InSe (R3m) by PBE+D3(BJ) -> directionally averaged hole effective mass (harmonic mean) 0.110 m₀ [experiment: hole mass = 0.73 m_e (3-layer polytype, in the basal plane, photoluminescence of acceptor levels)]
ordered SrAl₀.₂₅Ga₀.₇₅SiH (P3m1) by PBEsol (remark: doubtful: the gap is so narrow that the bands may be inverted) -> directionally averaged hole effective mass (harmonic mean) 0.576 m₀